compound; space group; case; theory; mean atomic volume [Å³/atom]; measured
TiNi2; Fd-3m; -; SCAN+rVV10; 12.0; -
La3AuS6; P-1; -; PET-OMat-S (machine-learned potential); 26.2; -
ordered In0.5Ga0.5SbP2; Amm2; -; r²SCAN; 21.7; -
Zr2CuGe; P4/mmm; -; N12; 17.4; -
Al2Se3; Cm; -; rVV10; 23.8; Al2Se3 (Cc): volume 24.63 Å³/atom (diffraction)
ZnGeO3; Amm2; +2% uniaxial strain along [010]; SevenNet-l3i5 (machine-learned potential); 15.0; -
ordered Sn0.25Si0.75; Cmcm; -0.75% equibiaxial strain in (100); GGA-PBEsol; 22.9; -
ordered Zn0.5Cd0.5Te; Pmc21; -; GGA-PBEsol; 31.0; -
BaMgPdZn; Cm; -; MACE-MPA-0 (machine-learned potential); 27.4; -
B5Bi2As2Sb; R3m; -; GGA-PBEsol; 17.0; -
wurtzite CdSe; -; -; r2SCAN+D4; 28.7; volume 28.05 Å³/atom (diffraction)
ordered Ga0.2Al0.8N; Immm; at 9 GPa; r²SCAN; 8.2; -
VPt3; Pm-3m; +3% [001] uniaxial strain; MEAM (force field); 14.5; unstrained VPt3 (Pm-3m): volume 14.59 Å³/atom (diffraction)
MgB2SeS3; Cm; -; PET-OMat-S+D3(BJ) (machine-learned potential); 17.2; -
ordered PdSe0.75S1.25; P3m1; -; rVV10; 19.3; -
W6AlGe; Pm-3; -; HSE06; 15.2; -